DFT results

Crystal, Symmetry, Functional, Result, observed
manganese oxyhydroxide, "Pmn21, No. 31", r2SCAN+rVV10, calculated lowest direct bandgap 1.23 eV, -
W2NiO6, "P42/mnm, No. 136", hybrid DFT (HSE06), calculated lowest direct bandgap 1.74 eV, -
Cr2PdLi2O8, "P-1, No. 2", DFT (r2SCAN), calculated lowest direct bandgap 1.19 eV, -
BGGS, "P1, No. 1", r2SCANh, calculated lowest direct bandgap 3.94 eV; density ρ 3.82 g/cm³; ΔE vs. competing phases -9 meV/atom, "BaGa2GeS6 (trigonal, R3): band gap 3.26 eV, density 3.902 g/cm³ (X-ray density)"
BaMoO3(SeO3), P21/c, r2SCAN+rVV10, calculated lowest direct bandgap 3.53 eV, -
Na2HgS2, C2/m, hybrid DFT (HSE06), calculated lowest direct bandgap 2.93 eV, -
TaLuSr2O6, "R-3, No. 148", hybrid DFT (HSE06), calculated lowest direct bandgap 5.44 eV, -
Ba5Te3I4, "C2/m, No. 12", hybrid DFT (HSE06), calculated lowest direct bandgap 3.13 eV, -
cesium cadmium bromide, "Cmcm, No. 63", HSEsol, calculated lowest direct bandgap 3.98 eV; density ρ 4.24 g/cm³; ΔE vs. competing phases 73 meV/atom, "CsCdBr3 (P63/mmc): optical gap 4.1 eV (experimental value quoted from earlier work); CsCdBr3 (hexagonal, P63/mmc): density 4.77 g/cm³"
Cr2MnO6, "C2/m, No. 12", DFT (r2SCAN), calculated lowest direct bandgap 0.26 eV, -
MnMgY2O6, "P21/c, No. 14", r2SCAN+U, calculated lowest direct bandgap 2.99 eV, -
Hg4AsSeBr, "R3m, No. 160", hybrid DFT (HSE06), calculated lowest direct bandgap 1.94 eV, -
Sb2O2S, "Cc, No. 9", hybrid DFT (HSE06), calculated lowest direct bandgap 3.42 eV; calculated energy gap including spin-orbit interaction 3.15 eV, -
BaSi3P2Se4, C2/c, hybrid DFT (HSE06), calculated lowest direct bandgap 2.57 eV, -
MoBaO3, "P21/m, No. 11", r2SCAN+U, calculated lowest direct bandgap 1.05 eV, -
Y2SiIBr, "P3m1, No. 156", hybrid DFT (HSE06), calculated lowest direct bandgap 0.87 eV, -